- CrF6 in R-3, +1.5% biaxial strain in the (11-20) plane, other dimensions held: HSE06 computed band gap 3.41 eV
- Pd8AgGe2 in C2/m: PBEsol volume 14.8 Å³/atom
- alpha-Mg2V2O7 in P21/c, -3% uniaxial strain along [010]: HSE06 volume 11.6 Å³/atom [experiment: unstrained Mg2V2O7 (P21/c): volume 11.74 Å³/atom (diffraction)]
- Fe₃B (triiron boride) in No. 62, +0.5% uniaxial strain along [001]: PBEsol magnetic moment 1.24 μB/atom